{"compound": "Bi₂Sb₂Se₃Te₃", "space_group": "R3m, rhombohedral", "system": "biaxially strained by -3% in the (0001) plane", "method": "PBE+D3(BJ)", "lattice constant c [Å]": 60.20, "density [g/cm³]": 7.355, "mean distance to the nearest neighbour [Å]": 2.955, "shortest distance from Sb to its first shell of neighbours [Å]": 2.954, "longest distance from Sb to its first shell of neighbours [Å]": 2.987, "strain normal to the (0001) plane [%]": 3.238}
{"compound": "Cu3TaSe2S2", "space_group": "Cmm2", "system": "-1% biaxial strain in the (001) plane", "method": "DFT (PBE)", "calculated smallest direct gap [eV]": 2.155}
{"compound": "Pd (palladium)", "system": "P = 10 GPa", "observed": "Pd (cubic, Fm-3m) at ambient pressure: a = 3.89 Å, density = 12 g/cm³ (293 K)", "method": "DFT (PBE)", "lattice constant a [Å]": 3.874, "density [g/cm³]": 12.16, "mean distance to the nearest neighbour [Å]": 2.739, "shortest distance from Pd to its first shell of neighbours [Å]": 2.739, "longest distance from Pd to its first shell of neighbours [Å]": 2.739, "change in volume [%]": -5.003}
{"compound": "Li₅TaO₅", "space_group": "C2/m, monoclinic", "system": "under uniaxial strain of -0.8% in the [100] direction", "method": "optB88-vdW", "volume [Å³/atom]": 9.9}
{"compound": "InGaAlP₃", "space_group": "Imm2, orthorhombic", "method": "PET-OMat-S (machine-learned potential)", "shear modulus (Hill average) [GPa]": 40.70, "Young's modulus (Hill average) [GPa]": 102.7, "Poisson's ratio (Hill average)": 0.262, "Vickers hardness (empirical estimate) [GPa]": 6.146, "longitudinal speed of sound in a polycrystal [km/s]": 5.813, "transverse speed of sound in a polycrystal [km/s]": 3.303}
{"compound": "GeAs₂S₂Te₂", "space_group": "R3m, rhombohedral", "method": "rev-vdW-DF2", "density [g/cm³]": 5.409, "mean distance to the nearest neighbour [Å]": 2.698, "lattice constant a [Å]": 3.885, "lattice constant c [Å]": 38.18, "mean distance from the As site to its first shell of neighbours [Å]": 2.726}
{"compound": "ordered ZnCl₁.₅Br₀.₅", "space_group": "P3m1, trigonal", "method": "PBE+D3", "calculated smallest direct gap [eV]": 3.219}
{"compound": "SnGe₂Te₃", "space_group": "P3m1, trigonal", "method": "PET-MAD-S 1.6 (machine-learned potential)", "elastic constant C44 [GPa]": 29.18, "Poisson's ratio (Hill average)": 0.195, "longitudinal speed of sound in a polycrystal [km/s]": 2.994, "transverse speed of sound in a polycrystal [km/s]": 1.843, "elastic Debye temperature [K]": 195.6}
{"compound": "R8 silicon", "observed": "Si (Fd-3m): Young's modulus = 162 GPa, Poisson's ratio = 0.22 (298 K), Vickers hardness = 11.7 GPa (175 g load), longitudinal speed of sound = 8.43 km/s (approximate); Si (diamond, Fd-3m): shear modulus = 67 GPa (298 K, in the (111) plane)", "method": "DFT (LDA)", "shear modulus (Hill average) [GPa]": 67.43, "Young's modulus (Hill average) [GPa]": 161.7, "energy relative to the diamond structure [meV/atom]": 134.9, "Poisson's ratio (Hill average)": 0.199, "Vickers hardness (empirical estimate) [GPa]": 10.18, "longitudinal speed of sound in a polycrystal [km/s]": 8.186}
{"compound": "HfZrSeS₃O₂", "system": "two-dimensional crystal, -2% in-plane biaxial strain", "method": "GLLB-SC", "hole mass (harmonic mean over directions) [m_e]": 0.397}
{"compound": "Hf₃RuN₄", "space_group": "R3̄m, rhombohedral", "system": "in the Hf₃NbN₄ lattice", "method": "DFT (PBE)", "mean distance to the nearest neighbour [Å]": 2.237, "mean distance from the Ru site to its 6 nearest neighbours [Å]": 2.174}
{"compound": "SnSi₆C₇", "space_group": "R3m, rhombohedral", "system": "biaxially strained by +3% in the (0001) plane", "method": "DFT (r2SCAN)", "volume [Å³/atom]": 11.7}
{"compound": "MgAl₂S₄ (magnesium thioaluminate)", "system": "two-dimensional crystal", "method": "DFT (PBEsol)", "ionization energy [eV]": 5.34}
{"compound": "Si₂GeO₆", "space_group": "C222, orthorhombic", "system": "biaxially strained by -1.6% in the (001) plane", "method": "DFT (PBEsol)", "longest distance from Ge to its first shell of neighbours [Å]": 1.728, "strain normal to the (001) plane [%]": 1.966}
{"compound": "Cs₂NaI₃", "space_group": "P3̄m1, trigonal", "method": "LAK", "hole mass (harmonic mean over directions) [m_e]": 1.401}
{"compound": "CoFe₃", "space_group": "P4/mmm, tetragonal", "system": "biaxially strained by +1.5% in the (001) plane", "method": "DFT (PBEsol)", "density of states within about 0.2 eV of the Fermi level [states/eV per atom]": 0.625, "mean Fermi velocity [10⁵ m/s]": 3.294, "spin polarisation near the Fermi level [%]": -6.67, "largest spin moment on one atom [μB]": 2.552, "mean in-plane stress, positive in tension [GPa]": 3.913}
{"compound": "GaInAsSb", "space_group": "R3m, rhombohedral", "method": "PET-OMat-S (machine-learned potential)", "volume [Å³/atom]": 29.8}
{"compound": "SbVS₄", "space_group": "P3m1, trigonal", "system": "(0001) in-plane biaxial strain of -3%, no out-of-plane cell relaxation", "method": "PBE+D3(BJ)", "net moment [μB/atom]": 0.16}
{"compound": "InGa₅Al₂S₈", "space_group": "P3m1, trigonal", "method": "PET-OMAD-S+D3(BJ) (machine-learned potential)", "energy of formation [eV/atom]": -0.75}
{"compound": "Li₅TaSe₅", "space_group": "C2/m, monoclinic", "method": "MACE-MPA-0 (machine-learned potential)", "shear modulus (Hill average) [GPa]": 16.10, "Young's modulus (Hill average) [GPa]": 41.53, "Poisson's ratio (Hill average)": 0.289, "longitudinal speed of sound in a polycrystal [km/s]": 3.547, "transverse speed of sound in a polycrystal [km/s]": 1.931, "elastic Debye temperature [K]": 231.2}
{"compound": "Y₂Fe₃GeSi", "space_group": "Pmma, orthorhombic", "method": "DFT (PBE)", "volume [Å³/atom]": 17.5}
{"compound": "LaYO₃ (lanthanum yttrium oxide)", "space_group": "P3̄m1, trigonal", "system": "biaxially strained by +1.5% in the (0001) plane", "method": "PBE0@PBE", "calculated band gap [eV]": 6.40}
{"compound": "W7Co", "space_group": "Im-3m", "method": "DFT (PBEsol)", "density of states within about 0.2 eV of the Fermi level [states/eV per atom]": 0.706, "spin polarisation near the Fermi level [%]": -15.00, "largest spin moment on one atom [μB]": 1.217}
{"compound": "vanadium aluminum carbide MAX phase", "system": "uniaxially strained by +3% along [0001], zero transverse strain", "method": "revTPSS", "density of states within about 0.2 eV of the Fermi level [states/eV per atom]": 0.577}
{"compound": "ordered MoS₁.₅Se₀.₅", "space_group": "P3m1, trigonal", "system": "under uniaxial strain of +2.4% in the [112̄0] direction", "method": "PBE+D3(BJ)", "lattice constant a [Å]": 3.185, "lattice constant c [Å]": 12.19, "density [g/cm³]": 5.611, "mean distance to the nearest neighbour [Å]": 2.415, "shortest distance from S to its first shell of neighbours [Å]": 2.391, "longest distance from S to its first shell of neighbours [Å]": 2.420}
{"compound": "kalsilite (KAlSiO₄)", "space_group": "P6₃, hexagonal", "method": "DFT (PBEsol)", "calculated band gap [eV]": 4.53}
{"compound": "zinc-blende AlAs", "space_group": "F-43m", "system": "+1.6% biaxial strain in the (110) plane", "observed": "unstrained AlAs (F-43m): electron mass = 0.71 m_e (low temperature)", "method": "DFT (r2SCAN)", "remark": "doubtful", "mean electron mass [m_e]": 0.32}
{"compound": "ZnCuO₂", "space_group": "P4mm, tetragonal", "method": "rev-vdW-DF2", "density [g/cm³]": 5.524, "mean distance to the nearest neighbour [Å]": 1.969, "lattice constant a [Å]": 3.869, "lattice constant c [Å]": 3.231, "mean distance from the Cu site to its 4 nearest neighbours [Å]": 1.953}
{"compound": "RuPt₂NiGe₄", "space_group": "Pm, monoclinic", "method": "PET-OMat-S (machine-learned potential)", "lowest optical phonon at the zone centre (negative if imaginary) [cm⁻¹]": 67.97}
{"compound": "CrNbS₂O₁₀", "space_group": "P4, tetragonal", "system": "uniaxially strained by +3% along [100], zero transverse strain", "method": "SevenNet-0 (machine-learned potential)", "remark": "doubtful: the cells may differ in a second way, such as a distortion that only some of them made, so their differences needn't come from the stated change", "energy relative to the unstrained cell [meV/atom]": 6.718, "uniaxial stress, positive in tension [GPa]": 4.328}
{"compound": "cubic perovskite lead metastannate", "space_group": "Pm3̄m, cubic", "system": "P = 2.5 GPa", "observed": "PbSnO3 (Fd-3m) at ambient pressure: volume = 15.39 Å³/atom (diffraction)", "method": "DFT (PBEsol)", "volume [Å³/atom]": 13.3}
{"compound": "Mn₂ZnS₃", "space_group": "C2/m, monoclinic", "system": "chemically ordered, C2/m", "method": "vdW-DF2", "remark": "not the ground state", "net moment [μB/atom]": 1.52}